formula	space group	functional	computed bandgap [eV]	experimental value
VMgF$_{5}$	C2/c, No. 15	HSE06 hybrid DFT	3.51	-
W$_{4}$Ca$_{7}$O$_{19}$	C2/m, No. 12	r²SCANh	3.94	-
ZnSrSe$_{2}$	P$\bar{4}$m2, No. 115	r²SCAN+rVV10	1.50	-
Bi$_{2}$Ge$_{2}$O$_{7}$	C2/m, No. 12	HSE06 hybrid DFT	3.15	-
C15 Al$_{2}$Sc	-	r2SCAN meta-GGA	0.00	band gap = 0 eV (C15 (Cu2Mg type), a metal, no gap)
V3Mo3Si2	R32	r2SCAN meta-GGA	0.00	-
ZnYPO	R$\bar{3}$m, No. 166	an optimally tuned hybrid with spin-orbit coupling	2.12	-
Ni4Ga3Si	R3	r2SCAN meta-GGA	0.00	-
Ca2FeSbO6	P21/m	r2SCAN meta-GGA	1.70	-
SnGaAgSe$_{4}$	I$\bar{4}$, No. 82	r2SCAN meta-GGA	1.34	SnGaAgSe4 (tetragonal): band gap = 1.7 eV
Th$_{2}$SrTe$_{5}$	P2$_{1}$/c, No. 14	HSE06 hybrid DFT	1.44	-
AgY$_{2}$Te	R$\bar{3}$m, No. 166	HSE06 hybrid DFT	0.00	-
In$_{4}$AsP$_{3}$	I$\bar{4}$2m, No. 121	G0W0 with spin-orbit coupling	1.05	-
MgBaTe$_{2}$	Pnma, No. 62	HSE06 hybrid DFT	2.34	-
SrIn12O19	P63/mmc	HSE06 hybrid DFT	1.84	-
tetragonal MoBaO$_{4}$	-	HSE06 hybrid DFT	5.73	optical gap = 4.5 eV (scheelite, powder, ball-milled 5 h at 500 rpm, crystallite size 24 nm, UV-Vis absorption)
Ga$_{3}$Pt$_{3}$Mg	R3m, No. 160	r2SCAN meta-GGA	0.00	-
CsCaCO$_{3}$F	P$\bar{6}$2m, No. 189	HSE06 hybrid DFT	6.38	-
Mg2Cd2TeSe3	P-4m2	DD-r²SCANH with spin-orbit coupling	2.39	-
Sr$_{3}$As$_{4}$	Fdd2, No. 43	HSE06 hybrid DFT	1.19	-
MgCaBaP$_{2}$	Cmc2$_{1}$, No. 36	HSE06 hybrid DFT	1.83	-
orthorhombic GaLaO$_{3}$	Pnma, No. 62	HSE06 hybrid DFT	5.48	band gap = 4.4 eV
KSr2BiO5	Immm	HSE06 hybrid DFT	2.80	-
AlSc$_{3}$O$_{6}$	R$\bar{3}$, No. 148	an optimally tuned hybrid	7.25	-